rev-vdW-DF2 predicts that 1T-Nb2CS2 (space group P-3m1) has a V/N of 16 Å^3/atom. In the lab, it shows a volume of 15.82 Å³/atom (diffraction).

DFT-r2SCAN predicts that RbIr2B2 (space group I4/mmm) has a V/N of 19 Å^3/atom.